DFT results

Formula; Symmetry; Case; Functional; Remark; Result; measured
orthorhombic Sr2Pt2Cd; No. 71; -; PBEsol; -; atomic volume 24.1 Å^3/atom; volume 24.86 Å³/atom (293 K, diffraction)
HfSe2Br2; C2/m; -; r²SCAN+D3(BJ); -; average distance d_avg from Br to the 2 nearest atoms 2.749 Å; -
tetragonal Ti2AlCu; No. 123; -; PBEsol; doubtful: the cell is unstable against strain in DFT; "elastic stiffness constant C11 163.1 GPa; elastic stiffness constant C12 100.1 GPa; elastic stiffness constant C13 114.7 GPa; elastic stiffness constant C33 179.6 GPa; elastic stiffness constant C44 101.0 GPa"; -
Hg2Zn6S5Se3; P3m1; -; HSE06; -; computed band gap 0.88 eV; -
rhombohedral ScAgSSe; No. 160; -; SevenNet-l3i5 (machine-learned potential); -; K_0 63 GPa; -
cubic Ti3SiC; No. 221; -; r2SCAN; -; "DOS within ~0.2 eV of E_F 0.939 states/eV per atom; Drude ħω_p (rms average over x, y and z) 2.696 eV; orientationally averaged ρλ figure of merit 15.19 10⁻¹⁶ Ω m²"; -
tetragonal ordered Rb1.5K0.5S; No. 115; -; r2SCAN; -; "unit-cell edge length a 5.435 Å; cell parameter along the c axis 7.685 Å; ρ 2.630 g/cc; mean nearest-neighbor separation 3.320 Å; average distance d_avg from Rb to the 4 nearest atoms 3.337 Å"; -
monoclinic K2CdBr2Cl2; No. 12; -2.25% (001) biaxial strain; DD-r²SCANH; -; computed minimum direct band gap 6.600 eV; -
delafossite PdCoO2; R-3m; +1.5% uniaxial strain along [1-100]; LDA; -; "DOS within ~0.2 eV of E_F 0.170 states/eV per atom; average v_F 5.065 10⁵ m/s"; -
orthorhombic Ga3BP3Sb; No. 38; -; r2SCAN; doubtful; "mean electronic dielectric constant ε_∞ 10.58; zero-frequency electronic refractive index (directional average) 3.253"; -
monoclinic NaLi2AgSr2S4; No. 8; -; HISS+SOC; doubtful: it includes the strain energy of another functional's geometry; energy of mixing ΔE_mix (reference states: NaLi3Sr2S4 and NaAg3Sr2S4, both in space group Cm) 2.860 meV per atom; -
monoclinic Zr4V3CrGe4; No. 12; at 15 GPa; HISS; -; atomic volume 15.2 Å^3/atom; -
AgLiMgO2; C2/m; -; r2SCAN; -; atomic volume 11.0 Å^3/atom; -
tetragonal In2GaAlP4; No. 115; -; r2SCAN; -; enthalpy of formation -0.48 eV atom⁻¹; -
tetragonal SrHg3Ga; No. 107; fixed SrZn3Ga cell; r2SCAN; -; "mean nearest-neighbor separation 2.610 Å; mean first-shell distance ⟨R⟩ for the Hg site 2.641 Å"; -
trigonal SnTe2; No. 164; -; LDA; -; DOS within ~0.4 eV of E_F 0.518 states/eV per atom; -
hexagonal SrTe; No. 194; at 1.5 GPa; LDA; -; atomic volume 34.1 Å^3/atom; -
rhombohedral ordered Zr0.25Ti0.75Te2; No. 166; -; r²SCAN+D3(BJ); -; atomic volume 29.0 Å^3/atom; -
rhombohedral Ca2CdTeO6; No. 146; -; r2SCAN; doubtful; reciprocal of the direction-averaged inverse hole effective mass 2.645 m0; -
rhombohedral Ti2InS; No. 160; -; r2SCAN; -; room-temperature resistivity 42.0 μΩ·cm; -
rhombohedral HfSnPtSe6; No. 146; at 1.5 GPa; r²SCAN+rVV10; -; computed minimum direct band gap 1.287 eV; -
monoclinic BeZnCd2S2Se2; No. 6; -; PBEsol; -; "mean electronic dielectric constant ε_∞ 6.566; zero-frequency electronic refractive index (directional average) 2.562"; -
tetragonal HfGeS; No. 129; -; PBEsol; -; room-temperature resistivity 17.8 μΩ·cm; -
trigonal NbMoSSe3; No. 156; -; rVV10; without LO-TO splitting; highest-frequency Γ mode without LO–TO splitting 392 cm^-1; -
rhombohedral PbCd5Se6; No. 146; -; SevenNet-0 (machine-learned potential); without LO-TO splitting; highest-frequency Γ mode without LO–TO splitting 169 cm^-1; -
monoclinic Rb2PdAsP; No. 11; -2.4% (001) biaxial strain; PBEsol; doubtful; "mean electronic dielectric constant ε_∞ 7.963; zero-frequency electronic refractive index (directional average) 2.822"; -
SrAgI3Br3; P1; -; r2SCAN; doubtful: it includes the strain energy of another functional's geometry; energy of mixing ΔE_mix (reference states: SrAgBr6 and SrAgI6, both in space group P-1) -11.83 meV per atom; -
ilmenite-type LiNbO3; -; -0.5% (0001) biaxial strain; r2SCAN; -; static k value 20.9; unstrained LiNbO3 (R3c): static permittivity 28 (single crystal, along polar axis)
Zr2Ti2AsSb; I4mm; -; WC; -; DOS within ~0.2 eV of E_F 0.602 states/eV per atom; -
orthorhombic Ag2SiS3; No. 36; -; r²SCAN+D3(BJ)-ATM; -; static k value 9.1; -
cubic Zr3MnO; No. 221; -3% [110] uniaxial strain; PBEsol; without LO-TO splitting; highest-frequency Γ mode without LO–TO splitting 586 cm^-1; -
Gd3ZrO; P-4m2; -; MACE-MPA-0 (machine-learned potential); -; K_0 83 GPa; -